Calculated properties

Task: estimate the N12 result for BiAuS$_{2}$ [R$\bar{3}$m, #166] (-1.5% biaxial strain in the (0001) plane).
Answer: volume 27.7 Å³ per atom

Task: estimate the HLE16 result for YAsO$_{3}$ [R3m, #160].
Answer: calculated band gap 5.38 eV

Task: estimate the HSEsol result for CdZrZn [P4/nmm].
Answer: calculated band gap 0.00 eV

Task: estimate the PBEsol result for SnK$_{2}$GeBr$_{6}$ [R3, #146].
Answer: volume 33.7 Å³ per atom

Q: What does PBEsol give for BiCu$_{2}$LaO$_{2}$Se$_{2}$ [P4mm, #99]?
A: The lowest optical phonon at the zone centre (negative if imaginary) is 52.85 cm⁻¹.

Task: estimate the PET-OMAD-S (machine-learned potential) result for Pd6HfSn [Fm-3m].
Answer: formation energy -0.70 eV per atom

Q: What does PBEsol give for MgTiCuPt [F-43m]?
A: The bulk modulus is 144 GPa.

Task: estimate the HSE06 result for Ca2Sn3Al [Cm].
Answer: volume 26.9 Å³ per atom

Task: estimate the Tersoff (force field) result for α-cristobalite silica [P4$_{1}$2$_{1}$2, #92] (+2% biaxial strain in the (110) plane, other dimensions held).
Answer: energy relative to the unstrained cell 3.818 meV/atom and mean in-plane stress, positive in tension 2.024 GPa

Task: estimate the r2SCAN result for MoW$_{4}$Nb$_{3}$ [P4/mmm, #123].
Answer: phonon-limited resistivity at 300 K 4.6 μΩ cm

Task: estimate the PET-MAD-S 1.6+D3(BJ) (machine-learned potential) result for CIN [R3m, #160] (at 3 GPa) (remark: without LO-TO splitting).
Answer: highest zone-center phonon 2160 cm⁻¹
Experiment gives CIN (R3m) at ambient pressure a highest zone-centre phonon of 2172 cm⁻¹ (78 K, Raman).

Task: estimate the PBEsol result for TaRb$_{3}$SeTe$_{3}$ [R3m, #160].
Answer: hole mass (harmonic mean over directions) 0.813 m_e, elastic constant C11 16.10 GPa, elastic constant C12 9.96 GPa, elastic constant C13 8.97 GPa and elastic constant C33 23.97 GPa

Q: What does HSE06 give for Mo$_{2}$NbHf [Pm, #6]?
A: The density of states within about 0.2 eV of the Fermi level is 0.793 states/eV per atom and the mean Fermi velocity is 4.866 10⁵ m/s.

Q: What does r2SCAN give for Pt2CuAl [I4/mmm]?
A: The formation energy is -0.77 eV per atom.

Q: What does r2SCAN give for Mg3Sn2Te5 [C2/m]?
A: The lowest optical phonon at the zone centre (negative if imaginary) is 49.78 cm⁻¹.

Q: What does AM05 give for Ag$_{4}$SiGeSeS$_{5}$ [Cm, #8] (remark: doubtful: it includes the strain energy of another functional's geometry)?
A: The formation energy is -0.22 eV per atom.

Task: estimate the HSE06 result for Zn$_{3}$Ca [Pm$\bar{3}$m, #221].
Answer: calculated band gap 0.00 eV

Task: estimate the HSE06 result for MgGaN [P4/nmm].
Answer: volume 12.6 Å³ per atom

Task: estimate the LDA result for GaLi$_{3}$ [Fm$\bar{3}$m, #225] (-3.6% biaxial strain in the (110) plane, other dimensions held).
Answer: density of states within about 0.2 eV of the Fermi level 0.363 states/eV per atom, mean Fermi velocity 8.466 10⁵ m/s, energy relative to the unstrained cell 11.49 meV/atom and mean in-plane stress, positive in tension -3.760 GPa

Q: What does r2SCAN give for SnHgYb [P6$_{3}$mc, #186] (+2% biaxial strain in the (0001) plane)?
A: The lowest optical phonon at the zone centre (negative if imaginary) is 47.89 cm⁻¹.

Q: What does r2SCAN give for Cu$_{2}$NiSc$_{3}$ [Cmmm, #65] (at 2 GPa)?
A: The density of states within about 0.2 eV of the Fermi level is 0.634 states/eV per atom.

Task: estimate the PBEsol result for MgZn3Se2Te2 [P3m1].
Answer: formation energy -0.59 eV per atom

Task: estimate the PET-OMat-S (machine-learned potential) result for Zn$_{2}$Si$_{2}$PAs$_{3}$ [C2, #5] (+3% biaxial strain in the (001) plane).
Answer: energy relative to the unstrained cell 16.16 meV/atom and mean in-plane stress, positive in tension 3.846 GPa

Task: estimate the r2SCAN+rVV10 result for Mo$_{2}$WSSe$_{5}$ [Cm, #8].
Answer: hole mass (harmonic mean over directions) 0.860 m_e